HSE06@PBE run on calcium fluoride (CaF₂) (space group P4₂/mnm), +1.2% (001) biaxial strain finished: calculated band gap = 8.91 eV [expt.: unstrained CaF2 (Fm-3m): band gap 11.8 eV (indirect)]
LDA run on V2O5 (space group C2/c), on the lattice of Nb2O5 finished: calculated band gap = 1.13 eV [expt.: unstrained V2O5 (Pmmn): band gap 2.3 eV]
LDA run on AgCu₂Sn (space group Pmn2₁), +0.5% (001) biaxial strain finished: calculated band gap = 0.00 eV
LDA run on MoPI (space group P6̄m2), 4 GPa finished: calculated band gap = 0.00 eV
HSE06@PBE run on NaLiZnS₂ (space group I4̄m2) finished: calculated band gap = 3.13 eV [expt.: NaLiZnS2 (alloy, P-3m1): band gap 3.41 eV (UV-Vis transmission)]
PBEsol run on Al₄PSb₃ (space group P4̄m2), under +3% shear between [001] and [110] finished: calculated band gap = 0.66 eV
PBEsol run on Ga₃PAsSb (space group Imm2) finished: calculated band gap = 0.25 eV
GLLB-SC run on GeSiO₄ (space group Cmmm), uniaxial ε_[100] = +1.5%, ε_⊥ = 0 finished: calculated band gap = 4.78 eV
GW (G₀W₀@PBE) run on Ga₄PAs₃ (space group Amm2) finished: calculated band gap = 1.53 eV [expt.: Ga4PAs3 (alloy, F-43m): band gap 1.72 eV (film, photoluminescence)]
HSE06@PBE run on HZO (HfZrO₄) (space group Pc), +3% (001) biaxial strain finished: calculated band gap = 5.54 eV
GW (G₀W₀@PBE) run on AlB₃N₂As₂ (space group Pmm2), 4 GPa finished: calculated band gap = 0.73 eV
HSE06@PBE run on Be₃ZnO₃Se (space group Pm) finished: calculated band gap = 1.29 eV
HSE06@PBE run on CdGeI₄ (space group Pm), under uniaxial strain of -0.75% in the [010] direction finished: calculated band gap = 2.45 eV
PBE+SOC run on Zr₂CN (space group R3̄m), under biaxial strain of +1.5% in the (0001) plane, other dimensions fixed finished: calculated band gap = 0.00 eV
LDA run on 4H-zinc sulfide finished: calculated band gap = 1.95 eV [expt.: band gap 3.85 eV (4H)]
HSE06 run on WMoSe₄ (space group P6̄m2) finished: calculated band gap = 1.28 eV [expt.: Mo0.5W0.5Se2 (monolayer, P63/mmc): optical gap 1.65 eV (monolayer, 12 K, photoluminescence)]
revPBE+D3(BJ) run on LuGaGe (space group Imma), at the lattice parameters of LuGaSn finished: calculated band gap = 0.00 eV
LDA run on Cs₃ZnCl₅ (space group I4/mcm) finished: calculated band gap = 4.29 eV
WC run on CrFe₂Si (space group Fm3̄m) finished: calculated band gap = 0.00 eV
RPBE run on TiGeO₄ (space group Cmmm) finished: calculated band gap = 1.21 eV
LDA run on ScLuO₃ (space group P3m1), under uniaxial strain of -3% in the [11̄00] direction finished: calculated band gap = 3.49 eV
r2SCAN run on TiTa₂NbC₄ (space group P2/m), +1.5% (001) biaxial strain finished: calculated band gap = 0.00 eV
PBE run on TiSiC₂ (space group P3m1), at the lattice parameters of TaSiC₂ finished: calculated band gap = 1.10 eV
mBJ run on MgScGaO4 (space group R3m), +1% uniaxial strain along [0001], other dimensions held finished: calculated band gap = 5.29 eV
PBE run on YLuAl₂O₆ (space group P3̄m1), under biaxial strain of +1.6% in the (101̄0) plane, other dimensions fixed finished: calculated band gap = 3.29 eV
AM05 run on TaTi3Si3Ge (space group Pmm2), +2.4% biaxial strain in the (001) plane finished: calculated band gap = 0.00 eV
PBEsol run on HfZr₃O₈ (space group Amm2), under biaxial strain of +3% in the (010) plane, other dimensions fixed finished: calculated band gap = 4.02 eV
PBE run on TaNbRu₂ (space group P4/mmm), -1.2% (001) biaxial strain finished: calculated band gap = 0.00 eV
PBE0@PBE run on AlBAs₂ (space group R3m) finished: calculated band gap = 1.70 eV
LDA run on InB2As3 (space group P-6m2), at 1 GPa finished: calculated band gap = 0.00 eV
r2SCAN+rVV10 run on GeSiSb₂Cl₂ (space group Pmm2), at the lattice parameters of GeSiAs₂Cl₂ finished: calculated band gap = 0.00 eV
HSE06@PBE run on indium(I) chloride (InCl) (space group Cmcm), under uniaxial strain of +2.4% in the [010] direction finished: calculated band gap = 1.27 eV